| Crystal | Space group | Functional | Remark | Result | observed |
|---|---|---|---|---|---|
| Pd2TiO6 | C2/m | HSE06 | - | calculated lowest direct bandgap 2.08 eV | - |
| BeAl9BO16 | R3m | HSE06 | - | calculated lowest direct bandgap 7.09 eV | - |
| NaHTe | P21/m | HSE06 | - | calculated lowest direct bandgap 2.95 eV | - |
| Ir2Si3Te3 | R-3 | HSE06 | - | calculated lowest direct bandgap 1.75 eV; calculated fundamental gap including spin–orbit effects 1.48 eV | - |
| SrV4O9 | P4/n | r²SCAN+U | - | calculated lowest direct bandgap 2.34 eV | - |
| beta-yttrium pyrosilicate | - | HSE06 | - | calculated lowest direct bandgap 6.59 eV | - |
| K2CuVSe2S2 | P-1 | HSE06 | - | calculated lowest direct bandgap 2.13 eV | - |
| CdGeAs2 (cadmium germanium arsenide) | Pna2_1 | HSE06 | - | calculated lowest direct bandgap 0.66 eV | CdGeAs2 (chalcopyrite, I-42d): band gap = 0.53 eV (298 K) |
| orthorhombic tin monoselenide | Pnma | HSE06 | - | calculated lowest direct bandgap 1.11 eV; calculated fundamental gap including spin–orbit effects 0.51 eV | smallest direct gap = 1.3 eV, band gap = 0.9 eV (Pnma, indirect) |
| MgZnSb2 | Pca21 | HSE06 | - | calculated lowest direct bandgap 0.68 eV | - |
| KPrSnTeSe2 | P3m1 | HSE06 | 4f levels left out | calculated lowest direct bandgap 2.14 eV; calculated fundamental gap including spin–orbit effects 1.52 eV | - |
| BaMg2P2 | P-3m1 | HSE06 | - | calculated lowest direct bandgap 2.50 eV; crystal density 3.29 g/cc; E_hull (compound itself excluded from the hull) -117 meV per atom | - |
| LaNdO2Te | I4mm | HSE06 | 4f levels left out | calculated lowest direct bandgap 3.01 eV | - |
| TeSe2 | P2/c | HSE06 | - | calculated lowest direct bandgap 1.36 eV | - |
| HgZnTe2 | I-42d | HSE06 | - | calculated lowest direct bandgap 1.05 eV | - |
| CdAlAsTe | P3m1 | HSE06 | - | calculated lowest direct bandgap 1.07 eV; crystal density 5.02 g/cc; E_hull (compound itself excluded from the hull) 127 meV per atom | - |
| CuMgHg2GaTe5 | C2 | r2SCAN | - | calculated lowest direct bandgap 0.37 eV | - |
| LiBiSiS4 | P4/nbm | HSE06 | - | calculated lowest direct bandgap 2.01 eV | - |
| orthorhombic inverse perovskite Ca3SiO | Pnma | HSE06 | - | calculated lowest direct bandgap 0.63 eV; crystal density 2.62 g/cc; E_hull (compound itself excluded from the hull) -17 meV per atom | band gap = 0.87 eV (powder, diffuse reflectance) |
| NaCuSn2Te2Se | P6_3mc | HSEsol | - | calculated lowest direct bandgap 1.39 eV; calculated fundamental gap including spin–orbit effects 1.15 eV; crystal density 5.82 g/cc; E_hull (compound itself excluded from the hull) 28 meV per atom | - |
| Be7C2N2 | P-4m2 | HSE06 | - | calculated lowest direct bandgap 2.78 eV; crystal density 2.58 g/cc; E_hull (compound itself excluded from the hull) 90 meV per atom | - |
| Au3TaTe4 | P-43m | HSE06 | - | calculated lowest direct bandgap 1.95 eV | - |
| Si3C2S2 | P-4m2 | HSE06 | - | calculated lowest direct bandgap 1.69 eV | - |
| β-Zn2P2O7 | C2/m | HSE06 | - | calculated lowest direct bandgap 6.46 eV; crystal density 4.23 g/cc; E_hull (compound itself excluded from the hull) 29 meV per atom | Zn2P2O7 (α, C2/c): density = 4.1 g/cm³ (directly measured density) |
| orthorhombic thallium(I) fluoride | Pbcm | HSE06 | - | calculated lowest direct bandgap 3.93 eV | - |
| MgBe2As2 | P-3m1 | HSEsol | - | calculated lowest direct bandgap 3.21 eV; calculated fundamental gap including spin–orbit effects 0.82 eV; crystal density 4.10 g/cc; E_hull (compound itself excluded from the hull) -59 meV per atom | - |
| Ge9Te | Cmc2_1 | HSE06 | - | calculated lowest direct bandgap 1.15 eV | - |
| AgInTeSe | Pna21 | r²SCAN+rVV10 | - | calculated lowest direct bandgap 0.52 eV | - |
| HfI2 | P6_3/mmc | HSE06+D3 | - | calculated lowest direct bandgap 1.38 eV; calculated fundamental gap including spin–orbit effects 0.67 eV; crystal density 8.61 g/cc; E_hull (compound itself excluded from the hull) 10 meV per atom | - |
| Ac2O2(O2) | C2/m | HSE06 | - | calculated lowest direct bandgap 5.32 eV | - |
| SrLaAlHfO6 | R3 | HSE06 | - | calculated lowest direct bandgap 6.24 eV; calculated fundamental gap including spin–orbit effects 6.08 eV | - |
| Zn3Si2As6H4 | I-42d | r²SCANh | - | calculated lowest direct bandgap 2.37 eV; calculated fundamental gap including spin–orbit effects 2.31 eV; crystal density 4.26 g/cc; E_hull (compound itself excluded from the hull) 52 meV per atom | - |